crystal; space group; case; theory; remark; result; experiment
HfZrO4; Pnc2; -; PBEsol; -; volume 12 Å³/atom; -
ZnHgS2; R3m; -1.6% biaxial strain in the (11-20) plane; CHGNet 0.3.0 (machine-learned potential); -; volume 23 Å³/atom; -
Li3Co2VO6; C2/m; -1% uniaxial strain along [010]; SevenNet-l3i5 (machine-learned potential); -; volume 9 Å³/atom; -
Sc4GaN5; C2/m; -; LDA; doubtful: the gap is so narrow that the bands may be inverted; hole mass (harmonic mean over directions) 0.432 m_e; -
Pt3Fe2; R-3m; -1.5% biaxial strain in the (0001) plane; optB88-vdW; -; theoretical band gap 0.0 eV; -
ZrLa2PbO6; P2_1/c; -; LDA; -; electron effective mass 0.70 m_e; -
Hf4CoIr3Sb4; P-43m; -; r²SCAN; -; hole mass (harmonic mean over directions) 0.331 m_e; -
Ti5NiSnGe; Amm2; -; PET-OMat-S (machine-learned potential); without LO-TO splitting; highest zone-center phonon 285 cm-1; -
Ni3Pt; Pm-3m; on the lattice of MnNi3; PBEsol; without LO-TO splitting; highest zone-center phonon 319 cm-1; -
MoWS2Te2; P-6m2; -; PBE; doubtful: the gap is so narrow that the bands may be crossed or inverted; theoretical smallest direct gap 0.381 eV; -
W2SSe3; -; sheet; PBE; doubtful; electron affinity 3.2 eV; -
Cu3Au-type Pt3Mn; -; -; LDA; -; "density of states within about 0.2 eV of the Fermi level 0.908 states/eV per atom; mean Fermi velocity 3.724 10⁵ m/s; spin polarisation near the Fermi level 31.04 %; largest spin moment on one atom 3.679 μB"; ordered moment 3.6 μB (Cu3Au type, for Mn, 77 K, atomically ordered)
tetragonal lead titanate; P4mm; +2.4% biaxial strain in the (001) plane; MACE-MPA-0+D3(BJ) (machine-learned potential); -; volume 13 Å³/atom; unstrained PbTiO3 (P4mm): volume 12.66 Å³/atom (90 K, diffraction)
Pb7C4Ge3; R3m; at 3 GPa; AM05; -; density of states within about 0.4 eV of the Fermi level 0.371 states/eV per atom; -
Hf2CSi; Pmmn; -; r²SCAN; doubtful; mean distance to the nearest neighbour 2.342 Å; -
BaSrOSe; P4/mmm; -; PBEsol; -; volume 27 Å³/atom; -
ZrHfCa2O6; P4/mmm; -; MACE-MPA-0 (machine-learned potential); -; volume 14 Å³/atom; -
Ba3Si6N4O9; P3; +3% biaxial strain in the (0001) plane, other dimensions held; PBEsol; -; theoretical band gap 4.1 eV; -
fluorite hafnium oxide; -; -; vdW-DF-C09; -; formation energy -3.8 eV/atom; HfO2 (phase not stated): formation enthalpy -271.1 kcal/mol (298 K)
Ni6CoMn; P4/mmm; -; PET-OMat-S (machine-learned potential); -; volume 11 Å³/atom; -
zirconium silicate; Cm; -; r²SCAN; doubtful; hole mass (harmonic mean over directions) 2.145 m_e; -
HgAu5SbO6; P-31c; -; PBE+D3; doubtful: it includes the strain energy of another functional's geometry; formation energy -0.3 eV/atom; -
SnNb2Se6; -; sheet; PBE; doubtful: it includes the strain energy of another functional's geometry; formation energy -0.6 eV/atom; -
nickel; -; -; SCAN; -; volume 10 Å³/atom; volume 10.94 Å³/atom (diffraction)
B12PbSn; P4/mmm; -; LDA; -; theoretical smallest direct gap 0.687 eV; -
PtZrS4; C2/m; -1.6% uniaxial strain along [001]; optB88-vdW; -; electron effective mass 0.40 m_e; -
AlB2-type scandium diboride; -; -; PBE; -; formation energy -0.8 eV/atom; formation enthalpy -307 kJ/mol (298 K, solute-solvent drop calorimetry)
MoWSe4; -; atomically thin sheet; LAK; -; theoretical band gap 1.7 eV; -
Ni2PdPtSi4; Pm; -3.6% biaxial strain in the (010) plane, other dimensions held; PBE; doubtful; energy relative to the unstrained cell 44.04 meV/atom; -
cubic strontium chloride; -; -1% biaxial strain in the (001) plane; PBEsol; -; "density 3.242 g/cm³; mean distance to the nearest neighbour 2.976 Å; shortest distance from Sr to its first shell of neighbours 2.976 Å; longest distance from Sr to its first shell of neighbours 2.976 Å; strain normal to the (001) plane 0.579 %"; unstrained SrCl2 (Fm-3m): density 3.054 g/cm³ (specific gravity)
HfErC4; Pmmm; +0.5% biaxial strain in the (010) plane; PBEsol; -; volume 10 Å³/atom; -
Sc2InAl2N5; Immm; -3% uniaxial strain along [100]; r²SCAN; -; "longest distance from Sc to its first shell of neighbours 2.266 Å; mean transverse strain 0.644 %"; -